Computed values

NiThSe3 in Pnma; r2SCAN meta-GGA; net moment 0.0 μB/atom
CsMn3Te4 in P2; DFT (PBE); largest atomic moment 3.69 μB; magnetisation 0.15 T; size of the spin polarisation at Fermi level 100 %; lead of parallel spins over the best other order -292 meV per magnetic atom
RaMg2FeH8 in P-3m1; r2SCAN meta-GGA; energy of formation -0.4 eV/atom
WRhB in Pnma; DFT (PBE); centre of the filled Rh d states -3.61 eV
Eu2TiN3H in Immm; r²SCAN+U; energy of the trivalent state above the divalent one -1.12 eV per ion; shrinkage in volume from the divalent to the trivalent state 9.2 %
orthorhombic perovskite cesium europium tribromide in Pnma; r2SCAN meta-GGA; density 4.31 g/cm³; energy above competing phases -10 meV/atom; cohesive energy 3.61 eV/atom
KPtPb in P213; r2SCAN meta-GGA; density 7.48 g/cm³; cohesive energy 3.39 eV/atom; states at Fermi level 0.42 per eV per atom
double perovskite Ca2FeMoO6; DFT (PBE); density 4.64 g/cm³; energy above competing phases 53 meV/atom; cohesive energy 5.68 eV/atom; states at Fermi level 0.23 per eV per atom
Th2MgC2Cl2 in R-3m; HSE06 hybrid DFT; calculated least direct gap 1.85 eV
Ba2SrY4O9 in R3; Slack's formula on r²SCAN's elastic constants; lattice thermal conductivity at 300 K by Slack's formula 4.3 W/(m K)
Hg3Se2F2 in I213; r²SCAN+D4; net moment 0.0 μB/atom
NiCr2S4 in C2/m; r²SCAN+rVV10; volume 16 Å³/atom
TiCo3B2 in R-3m; DFT (PBE); net moment 0.0 μB/atom
YbNiH3 in Pm-3m; r2SCAN meta-GGA; shear modulus 59.4 GPa; Young's modulus 152 GPa
NaPbVO4 in P-1; r2SCAN meta-GGA; calculated least direct gap 3.34 eV
Ba2CuAuO2 in R-3m; r2SCAN meta-GGA; net moment 0.0 μB/atom
NbMnBe in Pnma; PBEsol+DMFT at 600 K with a fixed double counting; magnetic ions' share of the states at the poorer edge of the gap by DMFT, taken as 0 if there is no gap or a wide band sets it 0.0 %; mean lasting moment of the Mn atoms by DMFT 1.1 μB
CsInF3 in Fm-3m; r²SCAN, on the structure from r²SCAN+rVV10, of the electrons alone; refractive index in r2SCAN 1.683; birefringence in r2SCAN 0.000
BiHf4Te3 in P-6m2; r2SCAN meta-GGA; energy of formation -0.5 eV/atom
CsKLu2O4 in P2/m; r²SCAN+rVV10; energy of formation -3.0 eV/atom
Lu3O3ICl2 in C2/m; r²SCAN+rVV10; calculated band gap 4.7 eV
VMn2Sb3 in P6322; r2SCAN meta-GGA; volume 22 Å³/atom
CsPt2ScTe6 in P-31m; r2SCAN meta-GGA; electronic permittivity by r2SCAN 10.12
KCu2As4 in I4/mmm; r2SCAN meta-GGA; volume 22 Å³/atom
rubidium tetrafluoroaluminate in P4/mmm; HSE06 hybrid DFT; volume 14 Å³/atom; vs experiment: volume 14.07 Å³/atom (diffraction)
VOF3 in P42nm; r²SCAN+D4; density 3.25 g/cm³; energy above competing phases -30 meV/atom; vs experiment: VOF3 (phase not stated): density 2.459 g/cm³ (293 K, pycnometry)
Cs2Mn3F12 in Cm; r²SCAN+U; calculated band gap 1.7 eV
cobalt(III) fluoride in Imma; r²SCAN+U fit to orders, Monte Carlo; Néel temperature by the fit to orders 420 K; vs experiment: CoF3 (R-3c): Néel temperature 460 K (Mössbauer spectroscopy)
phosphoryl trifluoride in R-3m; r²SCAN+D4; density 2.28 g/cm³; energy above competing phases 6 meV/atom; vs experiment: POF3 (phase not stated): density 1.7 g/cm³ (at the melting point)
Ba3AgGaGeO8 in Cm; r²SCAN+U; density 5.85 g/cm³
TlRu2O4(AsO4) in C2; r2SCAN meta-GGA; net moment 0.0 μB/atom
(HBr)2(SBr2) in C2; rev-vdW-DF2; volume 28 Å³/atom